Simulation summary

* hexagonal MnNi5 (P-62m, no. 189): mBEEF DOS within ~0.2 eV of EF 0.725 states/eV per atom, spin polarisation near the Fermi level -59.31 %, maximum spin magnetic moment on a single atom 3.608 μB
* CrAl3 (I4/mmm): r2SCAN (remark: not the ground state) DOS within ~0.2 eV of EF 0.315 states/eV per atom, spin polarisation near the Fermi level -15.26 %, maximum spin magnetic moment on a single atom 2.832 μB
* tetragonal CaZn2As2 (P4/nmm, no. 129): r2SCAN cell volume per atom 20 Å3/atom; vs experiment: CaZn2As2 (P-3m1): volume 21.03 Å³/atom (diffraction)
* tetragonal Ba2CuSi2O7 (P-421m, no. 113), at p = 4 GPa: HSE06 lattice constant a 8.232 angstrom, c-axis length 5.202 angstrom, calculated density 4.771 g/cm3, mean distance to the closest neighbouring atom 1.804 angstrom, shortest O–X distance (X in the first shell) 1.594 angstrom, maximum distance from O to its first-shell neighbors 1.663 angstrom; vs experiment: Ba2CuSi2O7 (P-421m) at ambient pressure: a = 8.284, c = 5.313 Å (diffraction)
* rhombohedral Sn2O3H2 (R-3, no. 148): DD-RSH-CAM strong-absorption onset (α = 10 μm⁻¹) 6.423 eV, reflectivity at 589 nm 7.807 %, refractive index n (λ = 589 nm) 1.776, extinction coefficient κ (λ = 589 nm) 0.000, refractive index n (λ = 193 nm) 2.154, extinction coefficient κ (λ = 193 nm) 0.151
* orthorhombic ordered Mg1.5Zn0.5Au (Cmmm, no. 65): PBEsol DOS within ~0.2 eV of EF 0.266 states/eV per atom
* LuTiNO2 (Imma): r2SCAN harmonic average of the effective mass of holes over crystal directions 0.314 m₀, median photon energy of the optical transitions 4.873 eV
* tetragonal SrMg2Ag2 (I4/mmm, no. 139): HSE06 softest optical mode frequency at q = 0 (negative if unstable) 78.05 cm^-1
* cubic In2Ge (Fm-3m, no. 225): LDA average Fermi velocity 8.644 10⁵ m/s
* hexagonal tin(II) selenide (P63/mmc, no. 194): LDA DOS within ~0.2 eV of EF 0.191 states/eV per atom, average Fermi velocity 6.178 10⁵ m/s, Voigt–Reuss–Hill shear modulus 21.52 GPa, Young's modulus E in the Hill approximation 56.88 GPa, Poisson's ratio (Voigt–Reuss–Hill average) 0.322, longitudinal acoustic velocity (polycrystalline average) 3.643 km s⁻¹; vs experiment: SnSe (Pnma): longitudinal speed of sound 2730 m/s (ultrasonic pulse echo); SnSe (α, Pnma): shear modulus 16 GPa, Young's modulus 39 GPa, Poisson's ratio 0.22
* monoclinic ordered In0.4Ga0.6P0.8As0.2 (Cm, no. 8), at p = 6 GPa: r2SCAN harmonic average of the effective mass of holes over crystal directions 0.232 m₀
* CsF (Fm-3m), on the lattice of TlF: PBEsol harmonic average of the effective mass of holes over crystal directions 1.257 m₀
* tetragonal Ni6SiSb (P4/mmm, no. 123): WC (remark: doubtful: it includes the strain energy of another functional's geometry) formation enthalpy -0.3 eV per atom
* tetragonal CaZnBiSb (I4/mmm, no. 139), (100)-plane biaxial strain: +1%: LDA DOS within ~0.2 eV of EF 0.178 states/eV per atom
* orthorhombic CaSnBi2O8 (Cmmm, no. 65): PBEsol cell volume per atom 14 Å3/atom
* Mo3Co2Cu3 (R32): vdW-DF2 DOS within ~0.2 eV of EF 0.984 states/eV per atom